DFT results

With HSE12, we obtain for Ga₂Mg₄BaSi in P4/mmm, No. 123 a volume of 24.0 Å³/atom.
Calculations on calcium sulfate in I4₁/amd, No. 141 with LDA yield a volume of 11.8 Å³/atom. Experiment gives CaSO4 (Cmcm) a volume of 12.73 Å³/atom (diffraction).
With TM, we obtain for zinc-blende BP in F-43m (-1% biaxial strain in the (110) plane) a volume of 11.3 Å³/atom. As measured, unstrained BP (F-43m) has a volume of 11.77 Å³/atom (diffraction).
With rVV10, we obtain for ordered PtS₀.₆SeTe₀.₄ in P3m1, No. 156 (at 6 GPa) a volume of 19.9 Å³/atom.
With PET-OMat-S+D3(BJ) (machine-learned potential), we obtain for zinc silicon nitride in R-3m, No. 166 a volume of 8.6 Å³/atom.
Calculations on ordered MgS₀.₈Te₀.₂ in I-4, No. 82 with GGA-PBEsol yield a volume of 24.4 Å³/atom.
Calculations on B₄N₃P in Cm, No. 8 with r²SCAN yield a volume of 7.3 Å³/atom.
With GGA-PBEsol, we obtain for Y₂SSe₂ in Immm, No. 71 a volume of 26.8 Å³/atom.